Simulation summary

[GGA-PBEsol] ordered Cd0.5Zn0.5S (No. 156), -1% biaxial strain in the (0001) plane (remark: without LO-TO splitting): ω_max(Γ) = 329 cm^-1
[GGA-PBE] MnSe (R-3m): cell parameter a = 3.823 Å, c = 9.322 Å, crystal density = 5.655 g/cm3, mean NN distance = 2.699 Å, smallest first-neighbour distance of selenium = 2.699 Å, longest Se–neighbour distance in the first coordination sphere = 2.699 Å; vs experiment: MnSe (Fm-3m): density = 5.45 g/cm³
[LAK] In3Ga2BN6 (No. 156): calculated band-gap energy = 0.70 eV
[HSE06@PBE] SnGe3Se4 (Pm): calculated band-gap energy = 1.11 eV
[rigid-ion Morse (force field)] MgSnO3 (R32), at 5 GPa: average volume per atom = 11.0 Å³/atom
[MACE-MPA-0 (machine-learned potential)] LuFeBC (No. 99): formation energy from the elements = -0.25 eV per atom
[GGA-PBE] beta′-AuZn: crystal density = 13.48 g/cm3, mean NN distance = 2.759 Å, cell parameter a = 3.186 Å, average distance from the Au site to its 8 nearest neighbors = 2.759 Å; vs experiment: a = 3.152 Å (CsCl type (B2))
[PET-OMat-S (machine-learned potential)] Ti3Pt (Pm-3n), +3% uniaxial strain along [111]: average volume per atom = 16.2 Å³/atom; vs experiment: unstrained Ti3Pt (Pm-3n): volume = 15.91 Å³/atom (diffraction)
[GGA-PBE] Fe3Co2Ni (No. 123), +3% biaxial strain in the (001) plane: net magnetization = 2.04 μ_B/atom
[LDA] AuAg2Cu2In7 (No. 3), at 2 GPa: calculated band-gap energy = 0.00 eV
[PET-OMAD-S (machine-learned potential)] Al2PSb (R3m): formation energy from the elements = -0.27 eV per atom
[PET-OMAD-S+D3(BJ) (machine-learned potential)] ordered SnS0.75Se1.25 (No. 8): GH = 22.11 GPa, Hill-averaged Young's modulus = 56.50 GPa, ν_VRH = 0.278